Simulation summary

orthorhombic PtCoGeSi (Pmn2<sub>1</sub>) by PBE -> formation energy -0.45 eV atom⁻¹
tetragonal Pb<sub>2</sub>Ir<sub>2</sub>O<sub>5</sub> (P4/mmm) by PBEsol -> formation energy -0.61 eV atom⁻¹
La2FeCoSi2 (P-4m2) by PET-OMat-S (machine-learned potential) -> formation energy -0.63 eV atom⁻¹
monoclinic ZrTiO<sub>4</sub> (P2<sub>1</sub>) by PBEsol -> formation energy -3.31 eV atom⁻¹ [lab value: ZrTiO4 (Pbcn): formation enthalpy = -2024.1 kJ/mol (298 K)]
rhombohedral Be<sub>2</sub>TiGeO<sub>6</sub> (R3) by MACE-MPA-0 (machine-learned potential) -> formation energy -2.43 eV atom⁻¹
trigonal SnReS<sub>2</sub>Se<sub>2</sub> (P3m1) by LDA (remark: doubtful: it includes the strain energy of another functional's geometry) -> formation energy -0.21 eV atom⁻¹
HfZrNi2Si4 (Pm) by PET-OMat-S (machine-learned potential) -> formation energy -0.58 eV atom⁻¹
MoReS<sub>4</sub>, 2D form by LDA (remark: doubtful: it includes the strain energy of another functional's geometry) -> formation energy -0.73 eV atom⁻¹
cubic CuCoNiAl (F-43m) by PBE (remark: not the ground state) -> formation energy -0.18 eV atom⁻¹
cubic MgZnO<sub>2</sub> (F-43m) by r2SCAN (remark: doubtful: it includes the strain energy of another functional's geometry) -> formation energy -2.28 eV atom⁻¹
monoclinic Pt<sub>3</sub>CoSiGe<sub>3</sub> (Pm) by PBEsol -> formation energy -0.53 eV atom⁻¹
K3SbNb2O9 (P4/mmm) by PBE -> formation energy -2.21 eV atom⁻¹
trigonal InGaAlAs<sub>3</sub> (P3m1) by revPBE (remark: doubtful: it includes the strain energy of another functional's geometry) -> formation energy -0.35 eV atom⁻¹
Co2NBr (P3m1) by MS2 (remark: doubtful: it includes the strain energy of another functional's geometry) -> formation energy 0.26 eV atom⁻¹
A15 V3Sb (Pm-3n) by PET-OMAD-S (machine-learned potential) -> formation energy -0.26 eV atom⁻¹
TiNbVN3 (P-6m2), P-6m2 order with 14% unlike pairs by PET-OMat-S (machine-learned potential) -> formation energy -1.26 eV atom⁻¹
trigonal InGaSb<sub>2</sub> (P3m1) by PBE -> formation energy -0.12 eV atom⁻¹
tetragonal SrAl<sub>2</sub>ZrO<sub>6</sub> (P4/mmm) by LAK (remark: doubtful: it includes the strain energy of another functional's geometry) -> formation energy -3.26 eV atom⁻¹
ZnIn2SnO6 (P-6m2) by r2SCAN -> formation energy -1.64 eV atom⁻¹
MnO2 (Fd-3m) by PBE -> formation energy -1.64 eV atom⁻¹ [lab value: MnO2 (P42/mnm): formation enthalpy = -520 kJ/mol (298 K, Kubaschewski thermochemical tables)]
Ga3Al3As5Sb (P3m1) by WC (remark: doubtful: it includes the strain energy of another functional's geometry) -> formation energy -0.31 eV atom⁻¹
trigonal Zr<sub>4</sub>Al<sub>2</sub>CN (P-3m1) by revPBE (remark: doubtful: it includes the strain energy of another functional's geometry) -> formation energy -0.85 eV atom⁻¹
trigonal Mo<sub>2</sub>S<sub>3</sub>Te (P3m1) by PBE+D3(BJ) -> formation energy -0.78 eV atom⁻¹
orthorhombic GaInP<sub>2</sub> (Ima2) by PET-MAD-S 1.6 (machine-learned potential) -> formation energy -0.41 eV atom⁻¹